First-principles data

TaV$_2$MoO$_6$ (No. 146), at a pressure of 2.5 GPa by r2SCAN (remark: doubtful) -> lattice parameter along the a axis 5.072 Å, c 14.64 Å, ρ$_{calc}$ 7.253 g/cc, average nearest-neighbor distance 2.021 Å, minimum first-shell distance around O 1.958 Å, largest O–ligand distance in the first coordination shell 2.149 Å
ordered In$_{0.5}$Ga$_{0.5}$P$_{0.5}$Sb$_{0.5}$ (No. 11), at the lattice parameters of InAlPSb by HSE06 -> lowest zone-center optical phonon frequency (negative if imaginary) 21.95 cm^-1
ordered HgGe$_{0.5}$Si$_{0.5}$As$_2$ (No. 82), +2% strain applied along the [001] axis by PBEsol -> atomic volume 24.6 Å³/atom
Zr$_2$As (No. 139), -1% strain applied along the [001] axis by r2SCAN -> lattice parameter along the a axis 3.953 Å, c 15.07 Å, ρ$_{calc}$ 7.259 g/cc, average nearest-neighbor distance 2.771 Å, minimum first-shell distance around Zr 2.759 Å, largest Zr–ligand distance in the first coordination shell 2.872 Å
Sr$_4$ZnIn (No. 123), -1.2% strain applied along the [001] axis by r2SCAN -> atomic volume 38.8 Å³/atom
BaMg$_2$AgIn (No. 107) by SOGGA -> atomic volume 27.2 Å³/atom
WNi$_3$ (No. 223) by PET-OMat-S (machine-learned potential) -> E$_f$ -0.02 eV per atom
chalcopyrite copper indium sulfide (No. 122), ε$_{biax}$ = -1.5% in the (001) plane by HSE06 -> calculated minimum direct band gap 1.211 eV [experiment: unstrained CuInS2 (chalcopyrite, I-42d): band gap = 1.55 eV (single crystal, 4.2 K, photoluminescence)]
C40 tantalum digermanide by EV93 -> electronic DOS in a window of about ±0.2 eV centered on the Fermi energy 0.368 states/eV per atom
Ni$_2$AgCuIn$_2$ (No. 156), (11$\bar{2}$0)-plane biaxial strain: -3%, cell clamped out of plane by HSEsol -> calculated E$_g$ 0.00 eV
HfCd (No. 129) by PBEsol -> bulk modulus K 95 GPa
zinc-blende gallium nitride (No. 216), ε$_{biax}$ = +2% in the (110) plane by PBEsol -> ΔE vs. the undeformed cell 10.40 meV per atom, mean biaxial stress (tension positive) 7.746 GPa
Ca2RhCuGa (Imm2), at 1 GPa by HSE06 -> electronic DOS in a window of about ±0.2 eV centered on the Fermi energy 0.367 states/eV per atom
Ti$_3$Mo$_3$C$_4$N$_2$ (No. 99) by HSE06 -> E$_f$ -0.64 eV per atom
Li$_2$ZnSiS$_4$ (No. 121) by PBEsol -> lowest zone-center optical phonon frequency (negative if imaginary) 105.8 cm^-1, average ε$_∞$ 4.858, direction-averaged n(0) 2.204, optical birefringence (extraordinary minus ordinary) -0.148
ZrRh$_2$Au (No. 123) by TM -> E$_f$ -0.68 eV per atom
CaRuPtSi$_2$ (No. 119) by MACE-MPA-0 (machine-learned potential) -> C$_{44}$ 53.48 GPa, VRH Poisson's ratio 0.298, isotropic aggregate V$_P$ 5.112 km/s, transverse sound velocity v$_t$ of the polycrystalline aggregate 2.743 km/s, Debye temperature Θ$_D$ from the average sound velocity 353.9 K
MgSc2O (R-3m) by MACE-MPA-0 (machine-learned potential) -> C$_{44}$ 36.79 GPa, VRH Poisson's ratio 0.244, isotropic aggregate V$_P$ 6.797 km/s, transverse sound velocity v$_t$ of the polycrystalline aggregate 3.953 km/s, Debye temperature Θ$_D$ from the average sound velocity 506.0 K
strontium scandate (No. 40) by HSE06 -> electron effective mass 0.53 m0
SrSn$_2$Br$_5$Cl (No. 8) by AM05 -> calculated E$_g$ 2.50 eV
Hf$_2$PdSb$_3$ (No. 115) by rev-vdW-DF2 -> E$_f$ -0.50 eV per atom
cubic antiperovskite Sr$_3$SnO, ε$_{biax}$ = +2.4% in the (001) plane by MACE-MPA-0 (machine-learned potential) -> ΔE vs. the undeformed cell 8.986 meV per atom, mean biaxial stress (tension positive) 2.080 GPa
KTlPb$_2$Br$_6$ (No. 146), at the lattice parameters of KTlSn$_2$Br$_6$ by DD-r2SCANH -> calculated E$_g$ 4.32 eV
AgVGe (P4/nmm) by optPBE-vdW -> E$_f$ 0.11 eV per atom